DFT results

Cu2CdSiSTe2Se (space group No. 8) by optB86b-vdW (remark: doubtful) -> orientationally averaged effective hole mass (harmonic average) 0.490 m_e
Sr4MgAsP7 (space group No. 8) by PET-OMAD-S (machine-learned potential) -> B_0 48 GPa
LaPtI (space group No. 164) by PET-OMat-S+D3(BJ) (machine-learned potential) -> mean atomic volume 31.8 Å3/atom
AcScSO6 (space group No. 149) by GGA-PBEsol (remark: without LO-TO splitting) -> top zone-centre optical mode 733 1/cm
Pb2Sn3HgTe6 (space group No. 8) by r²SCAN+SOC -> density of electronic states g(E) within roughly 0.4 eV on either side of the Fermi level 0.299 states/eV per atom
VW2NbC4 (space group Cmmm) by LDA -> calculated band gap 0.00 eV
Ti8Fe2ZnCd (space group No. 139), +0.75% uniaxial strain along [001] by GGA-PBEsol (remark: without LO-TO splitting) -> top zone-centre optical mode 339 1/cm
ScAgIn2 (space group Fm-3m) by HSE03 -> mean atomic volume 21.5 Å3/atom
ScAlN2 (space group No. 8), on the lattice of GaAlN2 by GGA-PBEsol -> calculated minimum direct band gap 3.461 eV
MgCdHg3S5 (space group R3m), -4.5% biaxial strain in the (10-10) plane, other dimensions held by GGA-PBEsol -> strain energy 44.03 meV/atom, direction-averaged in-plane stress σ_ip (positive for tension) -6.713 GPa
TaMo4 (space group No. 166) by GGA-PBEsol -> density of electronic states g(E) within roughly 0.2 eV on either side of the Fermi level 0.471 states/eV per atom
Au3Cu (space group No. 139), +2.4% biaxial strain in the (100) plane by r²SCAN -> mean atomic volume 16.2 Å3/atom; vs expt.: unstrained Au3Cu (Pm-3m): volume 15.58 Å³/atom (diffraction)
In2BP3 (space group No. 119), -3.6% biaxial strain in the (001) plane by GGA-PBEsol -> strain perpendicular to the (001) plane 2.916 %
MgCdO2 (space group No. 59) by SCAN -> ΔE relative to R-3m 12.73 meV/atom
SnSi7 (space group Cm) by GFN1-xTB (tight binding) -> mean atomic volume 22.9 Å3/atom
Sr3Sc2O5Se (space group No. 123) by GGA-PBEsol -> E_f -3.06 eV/atom
HfWSe2Te2 (space group No. 187) by r²SCAN+rVV10 (remark: without LO-TO splitting) -> top zone-centre optical mode 279 1/cm
Zn3Se2Te (space group No. 44), +1.5% biaxial strain in the (001) plane by Stillinger-Weber (force field) -> mean atomic volume 25.1 Å3/atom
Ni2PdCu3P6 (space group No. 148) by PBEsol+DMFT -> largest paramagnetic-state d-shell local moment at long times 0.034 Bohr magnetons, largest equal-time local magnetic moment of any d shell 1.013 Bohr magnetons, effective mass enhancement 1.042
RbLiMgO2 (space group C2/m) by AM05 -> m_e* 0.40 m_e
Cd6SeSTe4 (space group No. 5) by HSE -> mean atomic volume 28.9 Å3/atom
Co7Au (space group No. 225) by PBEsol+DMFT -> largest paramagnetic-state d-shell local moment at long times 1.132 Bohr magnetons, largest equal-time local magnetic moment of any d shell 1.748 Bohr magnetons, effective mass enhancement 3.128
Hf4IrAu (space group No. 123), +3% uniaxial strain along [001] by r²SCAN (remark: without LO-TO splitting) -> top zone-centre optical mode 177 1/cm
Na2In2S3Te (space group No. 5) by r²SCAN (remark: without LO-TO splitting) -> top zone-centre optical mode 326 1/cm
K2AgLiTeSe (space group No. 24) by PET-MAD-S 1.6 (machine-learned potential) -> mean atomic volume 28.0 Å3/atom
PbSi4O9 (space group No. 5) by r²SCAN+rVV10 (remark: doubtful) -> m_e* 1.32 m_e
BeCu2SiSe4 (space group No. 121) by WC (remark: doubtful: it includes the strain energy of another functional's geometry) -> E_f -0.39 eV/atom
VPt2Al (space group Fm-3m), on the lattice of VNi2Al by LDA (VWN) -> calculated band gap 0.00 eV
SrAl2P2 (space group R-3m) by GGA-PBEsol -> B_0 67 GPa
ScBr2I (space group Cmcm) by GGA-PBEsol -> m_e* 0.77 m_e
LiScSn2O6 (space group No. 146), -1.2% uniaxial strain along [0001] by PET-OMat-S (machine-learned potential) -> mean atomic volume 11.8 Å3/atom
Heusler MnRh2Sn by SevenNet-0 (machine-learned potential) -> lowest Γ-point phonon frequency excluding acoustic modes (imaginary reported as negative) 90.51 1/cm